Simulation summary

Within PBE, PtPbSTe (space group R3m) is found to have a V/N of 25.3 Å³ per atom.

WTaC2 (space group Imma) was studied in PET-OMAD-S (machine-learned potential), where its E_f equals -0.24 eV per atom.

KGe3P3 (space group Pmc2_1) was studied in r2SCAN+D3(BJ), where its theoretical direct gap Eg,dir equals 1.686 eV.

Within PBEsol, ordered Mg0.5Zn0.5O (space group R-3m) (uniaxially strained by -2.25% along [0001]) is found to have an E_strain of 4.165 meV atom⁻¹ and a σ_uniaxial (tensile > 0) of -6.080 GPa.

Within LDA, PtNiGeSi (space group Pm) (at 2.5 GPa) is found to have an electronic density of states near the Fermi level (within about 0.2 eV) of 0.258 states/eV per atom.

BaSrZr2O6 (space group Amm2) was studied in PBEsol, where its min. optical phonon freq. at Γ (imag. as negative) equals -29.36 cm-1, its ⟨ε∞⟩ equals 4.782 and its directionally averaged long-wavelength refractive index equals 2.187.

YScGaN3 (space group Imm2) was studied in optB88-vdW, where its theoretical band gap Eg equals 1.05 eV.

Within r2SCAN, PrN (space group Fm-3m) is found to have a magnetization M of 1.00 μB/atom.

Within PBE+D3(BJ), ZnSnO2 (space group P4mm) (remark: doubtful: the cell is unstable against strain in DFT) is found to have an elastic stiffness constant C11 of 90.53 GPa, an elastic stiffness constant C12 of 84.05 GPa, an elastic stiffness constant C13 of 9.25 GPa, an elastic stiffness constant C33 of 20.15 GPa and an elastic stiffness constant C44 of -5.26 GPa.

ordered Ge0.5Sn0.5O2 (space group P312) was studied in PBEsol, where its hole effective mass (harmonic mean over directions) equals 3.251 m_e.

Within LDA, ordered W0.5Mo0.5S2 (space group P-6m2) ((0001)-plane biaxial strain: +2%, cell clamped out of plane) is found to have an E_strain of 13.05 meV atom⁻¹ and a mean in-plane stress σ∥ (positive = tensile) of 5.965 GPa.

Within PET-OMAD-S (machine-learned potential), HgPbSSe (space group R3m) is found to have an elastic stiffness constant C11 of 48.08 GPa, an elastic stiffness constant C12 of 35.79 GPa, an elastic stiffness constant C13 of 24.82 GPa, an elastic stiffness constant C33 of 51.18 GPa and an elastic stiffness constant C44 of -17.29 GPa.

Within PW91, AuC6 (space group P6/mmm) is found to have an electronic density of states near the Fermi level (within about 0.2 eV) of 0.185 states/eV per atom.

Within PBEsol, Ni3PdFe2Mn2 (space group P4mm) (uniaxially strained by -1.5% along [001]) is found to have a ⟨ε⊥⟩ of 0.685 %.

ordered Sn0.25Ge0.75 (space group P6_3mc) (uniaxially strained by -3% along [0001]) was studied in LDA, where its V/N equals 24.9 Å³ per atom.

Within PET-OMat-S (machine-learned potential), Hf2RhGa (space group Pmmm) is found to have a V/N of 17.9 Å³ per atom.

Within GW (G0W0 from PBE), ordered Mg0.75Zn0.25O (space group Pm-3m) ((001) biaxial strain, ε = +2%) is found to have a theoretical band gap Eg of 3.96 eV.

Ni9NbTaTi (space group P4mm) was studied in MACE-MPA-0 (machine-learned potential), where its E_f equals -0.27 eV per atom.

GeSi3O8 (space group P3) was studied in PBE, where its hole effective mass (harmonic mean over directions) equals 1.918 m_e.

Measurements on unstrained CdS (F-43m) find a volume of 24.81 Å³/atom (diffraction). zincblende cadmium sulfide (uniaxially strained by -1% along [111]) was studied in PBE, where its V/N equals 25.8 Å³ per atom.

In the lab, ZnO (P63mc) shows a volume of 11.90 Å³/atom (293 K, diffraction). Within PBEsol, ZnO (space group P42/mnm) is found to have a V/N of 12.4 Å³ per atom.

δ-TaN (space group Fm-3m) was studied in LAK, where its mean carrier speed at the Fermi energy equals 10.29 10⁵ m/s.

SnGeSi2O8 (space group Pm) ((001) biaxial strain, ε = -0.75%) was studied in LDA, where its theoretical band gap Eg equals 2.21 eV.

Within PBEsol, Mo2NbCN2 (space group P-6m2) is found to have an E_f of -0.77 eV per atom.